DFT results

r2SCAN's bands fitted to HSE06's (with spin-orbit coupling) predicts that BaCa3Se4 [R-3m] (temperature: 300, bands: hse06, carriers: holes, doping: 19) has an electronic band gap used (HSE06 hybrid functional, spin-orbit effects included) of 2.54 eV. hybrid DFT (HSE06) predicts that BaS8 [P2/c] has a theoretical bandgap of 2.9 eV. DFT (r2SCAN) predicts that Cu12Ti5O16 [I23] has a magnetic moment per atom of 0.0 Bohr magnetons per atom. Boltzmann equation in PET-MAD, on a structure that the potential relaxed and DFT didn't predicts that ordered In$_{0.25}$Ga$_{0.75}$N [I$\bar{4}$2m] (temperature: 300) has an off-diagonal share of the lattice thermal conductivity at room temperature in an MLIP-based BTE calculation of 0.00 %, a fraction of the scattering of heat-carrying phonons arising from four-phonon (4ph) processes at room temperature in a Boltzmann transport calculation with a machine learning interatomic potential (MLIP) of 5.0 %, a MFP below which phonons contribute 50% of κ$_{lat}$ at room temperature (ML potential, BTE) of 214.3 nm, a κ$_L$ along a at room temperature (MLIP, BTE) of 79.16 W/m-K, a lattice thermal conductivity κ$_b$ at room temperature from BTE calculations with an ML potential of 79.16 W/m-K and a lattice thermal conductivity κ$_L$ in the c direction at room temperature from the phonon BTE with a machine learning interatomic potential of 70.28 W/m-K. Experimentally, In0.25Ga0.75N (alloy, P63mc) has a thermal conductivity of 2.8 W/(m K) (film, 608 nm, 295 K, time-domain thermoreflectance).